formula; symmetry; system; method; remark; result; experiment
Zn2Sn3O5; R-3m, No. 166; -; r2SCAN+rVV10; -; heat of formation -1.01 eV/atom; -
B6O; R-3m; -1.5% uniaxial strain along [0001]; SCAN; -; electron effective mass 0.34 m0; -
S; P3121; -; PBEsol; -; calculated band-gap energy 1.96 eV; S (native sulfur, Fddd): band gap 2.6 eV (approximate)
Al3PAs2; Imm2, No. 44; -; HSE06; -; calculated minimum direct energy gap 2.317 eV; -
h-ScN; P63/mmc; -3% uniaxial strain along [0001]; AM05; doubtful: it includes the strain energy of another functional's geometry; elastic strain energy 16.21 meV atom⁻¹; -
WVO4; P21/c; no spin; vdW-DF-cx; -; "mean density of states in a window of roughly ±0.4 eV centred on EF 0.553 states/eV per atom; total energy referenced to the ferromagnetically initialised calculation 21.65 meV per V atom"; -
tungsten trioxide; Pm-3m, No. 221; -; r2SCAN; doubtful: it includes the strain energy of another functional's geometry; heat of formation -2.22 eV/atom; formation enthalpy -843 kJ/mol (ReO3 type)
γ′-Fe4C; -; spins ferromagnetic; LDA; -; "mean density of states in a window of roughly ±0.4 eV centred on EF 1.087 states/eV per atom; spin polarization around the Fermi energy -37.87 %; maximum site-projected spin moment 2.984 μB"; -
AlIn2P3; P3m1, No. 156; -; PBEsol; -; average volume per atom 23.7 Å³ per atom; -
ordered CoGe0.25Si0.75; R3, No. 146; +1.5% uniaxial strain along [0001], other dimensions held; MACE-MPA-0 (machine-learned potential); -; frequency of the lowest Γ-point optical mode (negative values denote imaginary frequencies) 153.0 1/cm; -
Nb2WHfSi4; Pm, No. 6; -; PET-OMat-S (machine-learned potential); without LO-TO splitting; ω_max(Γ) 425 1/cm; -
NiBr2; P-3m1; at 3 GPa; rVV10; -; incompressibility 51 GPa; NiBr2 (R-3m) at ambient pressure: bulk modulus 26.8 GPa
PtTaS2Se2; P-3m1, No. 164; -; revPBE; doubtful: it includes the strain energy of another functional's geometry; heat of formation -0.46 eV/atom; -
VW3Ta2C6; Cm, No. 8; -; PET-OMat-S (machine-learned potential); -; heat of formation -0.21 eV/atom; -
AuInS3; C2/c, No. 15; +2.4% biaxial strain in the (100) plane, other dimensions held; PET-OMAD-S (machine-learned potential); -; "elastic strain energy 5.935 meV atom⁻¹; ⟨σ∥⟩ (tension positive) 1.743 GPa"; -
RhZr2; I4/mcm, No. 140; -; PBEsol; without LO-TO splitting; ω_max(Γ) 207 1/cm; -
ordered Ga0.75Al0.25N; Cm, No. 8; -3% uniaxial strain along [001]; HSE06@PBE; -; calculated minimum direct energy gap 3.693 eV; Ga0.75Al0.25N (alloy, P63mc): band gap 3.95 eV (film, 106 nm, 300 K, spectroscopic ellipsometry)
NbTiAs2Cl2; P2/m, No. 10; -; LDA; -; mean density of states in a window of roughly ±0.4 eV centred on EF 0.514 states/eV per atom; -
SrCaZr2O6; Cmmm; -; MACE-MPA-0 (machine-learned potential); -; frequency of the lowest Γ-point optical mode (negative values denote imaginary frequencies) -115.8 1/cm; -
ordered Cd0.75Zn0.25F2; Cmmm, No. 65; -; revPBE; -; calculated band-gap energy 3.02 eV; -
Sn2ZrSiO8; Cmm2, No. 35; -; MACE-MPA-0 (machine-learned potential); -; incompressibility 195 GPa; -
GaBAs2; R3m, No. 160; -; PBEsol+D3; -; frequency of the lowest Γ-point optical mode (negative values denote imaginary frequencies) 79.13 1/cm; -
ordered Sn0.5Ge0.5O; P4/nmm, No. 129; +1.5% biaxial strain in the (001) plane; vdW-DF-cx; -; average volume per atom 16.3 Å³ per atom; -
bismuth arsenate; P-4m2, No. 115; -; PBE; -; average volume per atom 13.3 Å³ per atom; BiAsO4 (P21/c): volume 13.35 Å³/atom (diffraction)
AlB2-type HfB2; P6/mmm; -0.8% uniaxial strain along [0001]; LDA (VWN); -; calculated band-gap energy 0.00 eV; unstrained HfB2 (P6/mmm): band gap 0 eV (a metal, no gap)
In2AuNi; C2/m, No. 12; -; PBE; -; mean density of states in a window of roughly ±0.4 eV centred on EF 0.409 states/eV per atom; -
mullite-type Al4Bi2O9; -; -0.75% biaxial strain in the (001) plane; PBEsol; -; electron effective mass 0.56 m0; -
Ge2Bi2Te5; Cm, No. 8; -; HSE06; -; calculated band-gap energy 0.38 eV; -
Ga2InBiO6; R-3, No. 148; R-3 order with 0% unlike pairs; SevenNet-l3i5 (machine-learned potential); -; heat of formation -1.57 eV/atom; -
ordered NiGe0.25Si0.75; R3, No. 146; -1% biaxial strain in the (0001) plane; PBE; -; "mean density of states in a window of roughly ±0.2 eV centred on EF 0.378 states/eV per atom; elastic strain energy 1.919 meV atom⁻¹; ⟨σ∥⟩ (tension positive) -2.537 GPa"; -
C36 Co2Nb; P6_3/mmc, No. 194; at 20 GPa; r2SCAN; -; "unit-cell edge length a 4.614 angstrom; c 15.05 angstrom; density 10.09 g cm⁻³; mean distance to the closest neighbouring atom 2.430 angstrom; min. Co–1NN distance 2.284 angstrom; maximum first-shell Co–neighbour separation r_max 2.330 angstrom"; Co2Nb (C36, P63/mmc) at ambient pressure: a = 4.74, c = 15.46 Å
D022 niobium trialuminide; -; +2.4% uniaxial strain along [001]; PBEsol; -; frequency of the lowest Γ-point optical mode (negative values denote imaginary frequencies) 164.1 1/cm; -